Simulation summary

r²SCAN+rVV10 gives WTiTe4 (space group Cmm2, #35) a formation energy of -0.34 eV per atom.
DFT (LDA) predicts that Zr4FePdP2 (space group Pm, #6) has a theoretical band gap of 0.00 eV.
Experiment gives NaCrSe2 (R-3m) at ambient pressure a saturation moment per atom of 0.75 μB (single crystal, in a saturating field, 2 K, SQUID magnetometry). DSH predicts that NaCrSe2 (space group P-3m1, #164) (at p = 4.5 GPa) has a magnetic moment per atom of 0.75 μB per atom.
r²SCAN+rVV10 gives BiY2FeO6 (space group R3, #146) (remark: not the ground state) a magnetic moment per atom of 0.50 μB per atom.
r²SCAN+rVV10 gives Pb3CdTe4 (space group Amm2) a theoretical direct band gap of 0.993 eV.
DFT-PBEsol gives ordered Sc2S0.5Se2.5 (space group C2/m, #12) (uniaxial strain ε = +0.8% along [100]) a theoretical band gap of 0.00 eV.
rev-vdW-DF2 gives TaW3S8 (space group P-6m2) a V/N of 18.3 Å3/atom.
rMS-RPBEl predicts that Na2NiH4 (space group I4/mmm, #139) has a formation energy of -0.10 eV per atom.
LAK gives MnP-type ZrTe (space group Pnma) (at 3 GPa) an electronic DOS in a window of about ±0.2 eV centered on the Fermi energy of 0.371 states/eV per atom.
DFT-PBEsol predicts that TaB12 (space group Fm-3m, #225) has a V/N of 7.5 Å3/atom.
DFT-r2SCAN predicts that CaMg2CdTe3Se (space group P1) has an effective mass of electrons of 0.36 mₑ.
PET-OMAD-S (machine-learned potential) predicts that Ca3Au2AgTl3 (space group P-62m, #189) has a V/N of 23.6 Å3/atom.